DFT results

Calculations on Se2S7 in C2 with HSE yield a calculated least direct gap of 3.07 eV.

With HSE, we obtain for Ag3SbS4 in Pmn2_1 a calculated least direct gap of 1.33 eV, a calculated band gap with spin-orbit coupling of 1.32 eV, a density of 4.83 g/cm³ and an energy above competing phases of -9 meV/atom.

With HSE, we obtain for Ba3InRu2O9 in P63/mmc a calculated least direct gap of 1.64 eV.

Calculations on H4Si2C2OF2 in Imm2 with HSE yield a calculated least direct gap of 6.60 eV.

With HSE, we obtain for Al2HfO5 in P2/m a calculated least direct gap of 5.64 eV.

In the lab, K2O (cubic, Fm-3m) shows a density of 2.3 g/cm³. Calculations on K2O in R-3m with HSE06+D3 yield a calculated least direct gap of 2.11 eV, a density of 2.02 g/cm³ and an energy above competing phases of 165 meV/atom.

With HSE, we obtain for Zn2TiGeN4 in I-4 a calculated least direct gap of 4.23 eV.

With HSE, we obtain for ZnZrSn5O13 in C2/m a calculated least direct gap of 3.03 eV, a calculated band gap with spin-orbit coupling of 3.03 eV, a density of 6.34 g/cm³ and an energy above competing phases of 51 meV/atom.

Calculations on FeSiP6 in C2/m with HSE yield a calculated least direct gap of 0.57 eV.

Measurements on LuRhO3 (Pnma) find a band gap of 2.2 eV (perovskite, approximate value) and a band gap of 2.2 eV (perovskite, approximate). Calculations on LuRhO3 perovskite with HSE yield a calculated least direct gap of 2.77 eV and a calculated band gap with spin-orbit coupling of 2.71 eV.

Calculations on Hg2Mo3I8 in P-1 with r²SCAN+rVV10 yield a calculated least direct gap of 1.94 eV.

Experimentally, YZnAsO (P4/nmm) has a band gap of 1.9 eV (optical). With HSE, we obtain for YZnAsO in P4/nmm a calculated least direct gap of 1.81 eV, a calculated band gap with spin-orbit coupling of 1.71 eV, a density of 5.89 g/cm³ and an energy above competing phases of -15 meV/atom.

With r²SCAN, we obtain for MgNb2O4 in Pnnm a calculated least direct gap of 1.68 eV.

Calculations on LiCuMgSnS4 in I-4 with HSE06+D3 yield a calculated least direct gap of 2.48 eV, a calculated band gap with spin-orbit coupling of 2.48 eV, a density of 3.48 g/cm³ and an energy above competing phases of 34 meV/atom.

Calculations on NbSe3Br in P-1 with r²SCAN+rVV10 yield a calculated least direct gap of 0.62 eV.

Calculations on Na2Co5O10 in P2_1/m with r²SCAN+U+rVV10 yield a calculated least direct gap of 1.59 eV.

Calculations on BaLa2O4 in P6_3mc with HSE yield a calculated least direct gap of 4.47 eV.

Calculations on CaScAl3O7 in P2_1/c with HSE yield a calculated least direct gap of 6.25 eV, a density of 2.85 g/cm³ and an energy above competing phases of 41 meV/atom.

Calculations on Ba3GaN3 in Cmcm with HSE yield a calculated least direct gap of 1.57 eV.

Calculations on Ga4NbO8 in C2/m with HSE yield a calculated least direct gap of 1.79 eV.

Calculations on HfSn3O8 in Pmmm with r²SCAN yield a calculated least direct gap of 2.37 eV.

Calculations on CaGeO3 (calcium metagermanate) in C2/c with HSE yield a calculated least direct gap of 5.07 eV and a calculated band gap with spin-orbit coupling of 4.95 eV.

Calculations on Tl4Al6SiO13 in I-4c2 with r²SCAN yield a calculated least direct gap of 4.46 eV.

With r²SCANh, we obtain for CuCd2InS4 in I-42m a calculated least direct gap of 1.32 eV, a density of 4.76 g/cm³ and an energy above competing phases of 11 meV/atom.